compound	symmetry	method	remark	ω_max(Γ) [cm⁻¹]	experiment
Na5Co3F14	No. 14	r2SCAN+U	has imaginary modes; without LO-TO splitting	614	-
beta-Y2NCl3	C2/m	r2SCAN meta-GGA	without LO-TO splitting	608	-
Mn(SO4)F	No. 15	r2SCAN+U	has imaginary modes; without LO-TO splitting	1173	-
CAS2	No. 165	r2SCAN meta-GGA	without LO-TO splitting	1275	-
Ca2ScWO6	No. 14	r2SCAN+U	without LO-TO splitting	806	-
LaPdSbO6	No. 149	r2SCAN meta-GGA	without LO-TO splitting	675	-
Bi3AsTe3S3	No. 160	r2SCAN+rVV10	has imaginary modes; without LO-TO splitting	247	-
NaMnSi2O6 clinopyroxene	-	r2SCAN+U	without LO-TO splitting	1030	-
RhPTe	Pbca	r2SCAN meta-GGA	without LO-TO splitting	400	-
MgZrWO6	No. 102	r2SCAN meta-GGA	without LO-TO splitting	877	-
AgCdGaTe3	No. 8	r2SCAN+rVV10	without LO-TO splitting	221	-
Heusler Cu2TiIn	Fm-3m	r2SCAN meta-GGA	without LO-TO splitting	221	-
GeS2	P42/nmc	r2SCAN+rVV10	without LO-TO splitting	463	-
NiIrSbO6	No. 102	r2SCAN+U	without LO-TO splitting	780	-
GdTa3O9	C2/m	r2SCAN meta-GGA	without LO-TO splitting	921	-
gallium monoarsenide	No. 136	r2SCAN+rVV10	without LO-TO splitting	287	GaAs (F-43m): highest zone-centre phonon 267.5 cm⁻¹ (zone-centre TO phonon)